Formula  Space group  System  Method  Result  observed
CrTiO5  P-1  (001) surface, no spin  r²SCAN+rVV10  ionisation energy 8.79 eV  -
V2Mo2O11  P-1  -  r²SCAN+rVV10  computed energy band gap 1.65 eV  -
Y-Rh-Sn compound YRhSn<sub>2</sub>  Cmcm, orthorhombic  (010) slab  learned potential, on a structure that it relaxed and DFT didn't  carbon adatom adsorption energy E<sub>ad</sub> predicted by an ML potential on its own relaxed structure 3.22 eV; CH<sub>3</sub> adsorption energy from relaxation with a machine-learned potential 1.29 eV; MLP-predicted E<sub>ad</sub> of C minus that of CH<sub>3</sub> on the MLP-relaxed structure 1.92 eV  -
LaYTe<sub>3</sub> (lanthanum yttrium telluride)  Fddd, orthorhombic  (100) slab  r²SCAN+rVV10  surface energy 0.45 J m-2  -
B11 TiAu  P4/nmm, tetragonal  -  r²SCAN+rVV10  mass per unit volume 12.22 g/cm³; cohesive energy of the solid 4.84 eV/atom; N(E<sub>F</sub>) 0.50 per eV per atom  -
CaLaPtGe (calcium lanthanum platinum germanide)  Amm2, orthorhombic  -  r²SCAN  atomic volume 25.3 A^3/atom  -
sample of AlN grown at 1400 °C (anion share 1) with 10^18 Mg and 10^20 In dopant atoms per cubic centimeter  -  -  VASP (PBEsol with hybrid band edges)  acceptor energy level 1.22 eV  -
YZrSb (yttrium zirconium antimonide)  I4/mmm, tetragonal  (001) slab  r²SCAN  E<sub>a</sub>(H<sub>2</sub>(g) dissociative adsorption, r2SCAN) 0.46 eV; r2SCAN activation energy for dissociation of adsorbed H<sub>2</sub> 0.59 eV; r2SCAN saddle-point energy for H<sub>2</sub> dissociation 0.46 eV; r²SCAN adsorption energy E<sub>ads</sub> of molecularly adsorbed H<sub>2</sub> -0.13 eV; dissociative chemisorption energy of H<sub>2</sub> with fragments on neighbouring sites at the r²SCAN level -0.25 eV  -
LiAlGeO4  Imma  -  HSE06  bulk modulus calculated with the HSE06 hybrid functional 165 GPa; modulus of rigidity from HSE06 104 GPa; HSE06 Young's modulus 257 GPa  -
BaBr2·2H2O  C2/c  -  r²SCAN  magnetization M 0.00 Bohr magnetons per atom  -
ZnSe (zinc selenide)  -  -  r²SCAN+rVV10  atomic volume 22.4 A^3/atom  volume = 22.76 Å³/atom (diffraction)
BaGaSn  P63/mmc  -  r²SCAN+rVV10  atomic volume 31.3 A^3/atom  -
(102)-oriented anti-ThCr2Si2-type La<sub>2</sub>BiO<sub>2</sub> surface  -  -  r²SCAN+rVV10  work function Φ 2.14 eV  -
La-Lu-Cu compound LaLuCu<sub>2</sub>  Fm-3m, cubic  -  r²SCAN  atomic volume 21.8 A^3/atom  -
BaZnSbF  P4/nmm, tetragonal  -  r²SCAN+rVV10  magnetization M 0.00 Bohr magnetons per atom  -
Pt-In compound PtIn  P6<sub>3</sub>/mmc, hexagonal  -  r²SCAN  computed energy band gap 0.00 eV  -